Q: What does WC give for Heusler YPd₂Sn (110) (d_slab = 7.1 Å)?
A: The density of electronic states g(E) within roughly 0.2 eV on either side of the Fermi level is 0.387 states/eV per atom.

Q: What does DFT-r2SCAN give for RbNaZnS₂ (#15)?
A: The V/N is 25.4 Å³/atom.

Task: estimate the DFT-HSE06 result for ZrAu (100) (#129) (d_slab = 12.3 Å) (remark: doubtful: it includes the strain energy of another functional's geometry).
Answer: E_surf 1.92 J m⁻²

Task: estimate the DFT (LDA) result for Ti2Ir2SiGe (P-6m2).
Answer: heat of formation -0.85 eV/atom

Task: estimate the DFT-PBEsol result for Cs₂YbBr₃Cl (#71).
Answer: direction-averaged optical dielectric constant 2.901 and isotropically averaged refractive index n(λ → ∞) 1.703

Task: estimate the PET-OMat-S (machine-learned potential) result for Ba₃Hf₃As₂P₄ (#2).
Answer: heat of formation -1.09 eV/atom

Task: estimate the DFT-HSE06 result for Rb₂FeI₄ (#4) (remark: doubtful).
Answer: calculated widest gap in the density of states around EF 3.331 eV

Task: estimate the DFT-PBEsol result for a neutral Al-on-Ti antisite (site 2 of 3) in Ti₅TaAl₂C₄ (#164) (48-atom simulation cell).
Answer: density of electronic states g(E) within roughly 0.4 eV on either side of the Fermi level 0.355 states/eV per atom

Q: What does DFT-PBEsol give for a (101̄0)-oriented slab of LiLaAg₂P₂ (roughly 15 angstroms thick, using the ordered phase's crystallographic axes, outermost silver atoms replaced by gold)?
A: The average nearest-neighbor distance is 2.547 angstrom, the height difference Δz between the highest and lowest atoms is 15.10 angstrom and the substituent–host nearest-neighbor distance in the film is 2.322 angstrom.

Q: What does DFT-r2SCAN give for a neutral Ag vacancy defect (site 2 of 5) in Ag₁₂CuIn₃ (#123) (relative to the pure elements, supercell of 32 atoms)?
A: The defect formation enthalpy ΔHf is 0.63 eV.

Q: What does DFT-r2SCAN give for a neutral In vacancy defect (site 3 of 3) in In₃GaAl₃N₇ (#160) (42-atom simulation cell)?
A: The net spin magnetic moment per cell is 3 μB and the max. atomic spin moment ms is 0.602 μB.

Q: What does DFT-PBEsol give for Ru₂Co₂Cu₄Al₇Cd (#44) (pair in the middle configuration)?
A: The density of electronic states g(E) within roughly 0.4 eV on either side of the Fermi level is 0.344 states/eV per atom.

Task: estimate the DFT-HSE06 result for CaC₆ (#166).
Answer: calculated band gap 0.00 eV
Experiment gives it a band gap of 0 eV (a metal, no gap).

Q: What does optB86b-vdW give for Rh₂Pt (0001) (#164) (d_slab = 19.9 Å)?
A: The density of electronic states g(E) within roughly 0.2 eV on either side of the Fermi level is 1.740 states/eV per atom.

Q: What does PET-OMAD-S (machine-learned potential) give for V3Mo3Sb2 (R32)?
A: The softest optical mode frequency at q = 0 (negative if unstable) is 121.9 1/cm.

Task: estimate the SevenNet-l3i5+D3(BJ) (machine-learned potential) result for CuBiSe₂ (#62).
Answer: isotropic shear modulus μ (Hill approximation) 12.44 GPa, E_VRH 34.48 GPa and Poisson's ratio νH in the Hill approximation 0.386

Task: estimate the DFT-r2SCAN result for the (100) surface of SrIn2Bi (Pmmn) (7.3 Å film) (remark: doubtful).
Answer: density of electronic states g(E) within roughly 0.2 eV on either side of the Fermi level 0.184 states/eV per atom

Q: What does DFT-r2SCAN give for RhNiCuGa (110) (#216) (d_slab = 6.1 Å)?
A: The average nearest-neighbor distance is 2.471 angstrom, the vertical distance between the film's topmost and bottommost nuclei is 4.271 angstrom and the minimum atomic pair distance r_min is 2.417 angstrom.

Q: What does DFT-r2SCAN give for Ca₃Zn₂Cd₂ (#71)?
A: The density of electronic states g(E) within roughly 0.4 eV on either side of the Fermi level is 0.621 states/eV per atom and the alloy formation enthalpy from the Immm parent compounds Ca₃Zn₄ and Ca₃Cd₄ is -0.960 meV/atom.

Q: What does WC give for Hf substituting for La in monoclinic LaTaO4 (P21/c) (1 in 4) (remark: doubtful: it includes the strain energy of another functional's geometry)?
A: The substitutional energy is 1.94 eV.

Q: What does r²SCAN+rVV10 give for a Ti-for-Sc substitution in ScZrCoGe₂ (#12) (x_Ti = 25%)?
A: The density of electronic states g(E) within roughly 0.4 eV on either side of the Fermi level is 0.571 states/eV per atom.

Q: What does EAM (force field) give for Au₅Cu (010) (#38) (d_slab = 4.3 Å)?
A: The E_surf is 1.22 J m⁻².

Task: estimate the DFT-PBEsol result for SrScHfPt2 (I-4m2).
Answer: C33 128.3 GPa, C44 30.02 GPa, Poisson's ratio νH in the Hill approximation 0.366, polycrystalline longitudinal sound velocity 3.683 km s⁻¹, speed of sound (shear waves, polycrystal) 1.695 km s⁻¹ and elastic-constant Debye temperature TD 200.6 K

Task: estimate the DFT-HSE06 result for ZrGeO₄ (#141).
Answer: V/N 11.7 Å³/atom
Measurements on ZrGeO4 (I41/a) find a volume of 10.41 Å³/atom (diffraction).

Task: estimate the DFT-HSE06 result for the (100) surface of Ni5O8 (C2/m) (9.0 Å film) (remark: not the ground state).
Answer: average nearest-neighbor distance 1.840 angstrom, vertical distance between the film's topmost and bottommost nuclei 7.695 angstrom and minimum atomic pair distance r_min 1.824 angstrom

Q: What does HSE12 give for a neutral O vacancy defect (site 1 of 3) in NaBiHf₂O₆ (#44) (30-atom simulation cell)?
A: The calculated widest gap in the density of states around EF is 1.909 eV and the calculated HOMO-LUMO gap is 0.195 eV.

Task: estimate the DFT-HSE06 result for Zn₁₇BS₁₈ (#160).
Answer: calculated widest gap in the density of states around EF 3.226 eV and calculated HOMO-LUMO gap 0.000 eV

Task: estimate the PET-OMat-S (machine-learned potential) result for BeHgS₂ (#31).
Answer: K0 65 GPa

Q: What does DFT (LDA) give for a Nb-for-Co substitution in B2 CoSi (x_Nb = 25%)?
A: The density of electronic states g(E) within roughly 0.4 eV on either side of the Fermi level is 0.563 states/eV per atom.

Q: What does r²SCAN+D3(BJ) give for OsHBrCl₅ (#8)?
A: The net spin moment is 0.38 μB per atom.

Q: What does DFT-r2SCAN give for a Pb-for-Hf substitution in Hf₆CN (#163) (sublattice concentration 1/24)?
A: The unit cell dimension a is 5.617 angstrom, the lattice constant c is 10.45 angstrom, the average distance from the dopant site to its 2 nearest neighbors is 2.651 angstrom and the ΔV_atom/V_atom is 0.554 %.

Q: What does r²SCAN+SOC give for a neutral interstitial C atom in HfTa₃Si₂ (#42) (36-atom simulation cell)?
A: The density of electronic states g(E) within roughly 0.4 eV on either side of the Fermi level is 0.464 states/eV per atom.